DFT results

N12 gives monoclinic Tl2RhCl2Br4 (C2/m) a near-Fermi-level density of states (DOS, window half-width ≈ 0.2 eV) of 0.868 states/eV per atom.

PBEsol predicts that tetragonal CaRu2BPb2 (P4/mmm) (in the unit cell of CaRu2BGe2) has a near-Fermi-level density of states (DOS, window half-width ≈ 0.2 eV) of 0.394 states/eV per atom.

r2SCAN-L gives tetragonal FeRhPdMn (I-4m2) a near-Fermi-level density of states (DOS, window half-width ≈ 0.2 eV) of 0.619 states/eV per atom, a Fermi velocity averaged over the Fermi surface of 3.593 10⁵ m/s, a DOS spin polarization near E_F of 24.98 % and a largest local spin magnetic moment μ_spin of 3.604 μ_B.

LDA predicts that TiCo4Cu (F-43m) has a near-Fermi-level density of states (DOS, window half-width ≈ 0.2 eV) of 1.449 states/eV per atom, a DOS spin polarization near E_F of -56.97 % and a largest local spin magnetic moment μ_spin of 0.997 μ_B.

LDA gives hexagonal Mo2Al2C (P63/mmc) (in the unit cell of Mo2Ga2C) a near-Fermi-level density of states (DOS, window half-width ≈ 0.2 eV) of 0.421 states/eV per atom.

PBEsol predicts that cubic ZrFeCo4 (F-43m) (-1.2% isotropic strain within the (001) plane) has a near-Fermi-level density of states (DOS, window half-width ≈ 0.2 eV) of 1.094 states/eV per atom, a DOS spin polarization near E_F of -62.29 %, a largest local spin magnetic moment μ_spin of 2.743 μ_B, a magnetocrystalline anisotropy per atom (positive favours an easy axis over an easy plane) of 0.029 meV atom⁻¹, a magnetocrystalline anisotropy energy density (positive for an easy axis) of 0.387 MJ/m³ and an orbital moment of the most magnetic element of 0.077 μ_B.

LDA gives cubic Mn3Ge (Pm-3m) (uniaxial [001] strain of +3%, laterally clamped) a near-Fermi-level density of states (DOS, window half-width ≈ 0.2 eV) of 1.222 states/eV per atom, a Fermi velocity averaged over the Fermi surface of 1.779 10⁵ m/s, a DOS spin polarization near E_F of 64.94 % and a largest local spin magnetic moment μ_spin of 1.596 μ_B. Experiment gives Mn3Ge (P63/mmc) an ordered moment of 2.5 μB (for Mn, roughly, at 100 K, by neutron diffraction, on a powder).

PBEsol predicts that blue gold (AuIn2) (+5.4% [001]/[110] shear strain) (remark: doubtful: the k-mesh, or the interpolation on it, may be too coarse) has a near-Fermi-level density of states (DOS, window half-width ≈ 0.2 eV) of 0.350 states/eV per atom and a Fermi velocity averaged over the Fermi surface of 11.10 10⁵ m/s.

v2-sregTM gives tetragonal FeCoPt2 (P4/mmm) a near-Fermi-level density of states (DOS, window half-width ≈ 0.2 eV) of 0.429 states/eV per atom, a Fermi velocity averaged over the Fermi surface of 5.596 10⁵ m/s, a DOS spin polarization near E_F of -15.35 % and a largest local spin magnetic moment μ_spin of 3.096 μ_B.

r2SCAN-L gives Ti3Co7 (C2/m) (at 2.5 GPa) a near-Fermi-level density of states (DOS, window half-width ≈ 0.2 eV) of 0.981 states/eV per atom.

PBEsol predicts that tetragonal LaYBi2 (P4/mmm) has a near-Fermi-level density of states (DOS, window half-width ≈ 0.2 eV) of 0.140 states/eV per atom, a Hill shear modulus of 30.15 GPa, a Young's modulus E in the Hill approximation of 76.55 GPa, an elastic constant C11 of 93.94 GPa, an elastic constant C12 of 58.32 GPa and an elastic constant C13 of 13.55 GPa.

WC predicts that tetragonal MgInSnSb (P4mm) (uniaxial [001] strain of +1.5%, laterally clamped) (remark: doubtful) has a near-Fermi-level density of states (DOS, window half-width ≈ 0.2 eV) of 0.408 states/eV per atom and a Fermi velocity averaged over the Fermi surface of 9.222 10⁵ m/s.

LDA predicts that Co3Zn2Sn (P-3m1) (on the lattice of Co3Zn2Ge) has a near-Fermi-level density of states (DOS, window half-width ≈ 0.2 eV) of 0.416 states/eV per atom.

MGGAC gives tetragonal Lu4ZrAg5 (P4/mmm) a near-Fermi-level density of states (DOS, window half-width ≈ 0.2 eV) of 0.788 states/eV per atom.

vdW-DF2 predicts that hexagonal Pt3C (P6322) has a near-Fermi-level density of states (DOS, window half-width ≈ 0.2 eV) of 0.607 states/eV per atom.

HLE17 predicts that Nb4Co (Ibam) has a near-Fermi-level density of states (DOS, window half-width ≈ 0.2 eV) of 1.124 states/eV per atom.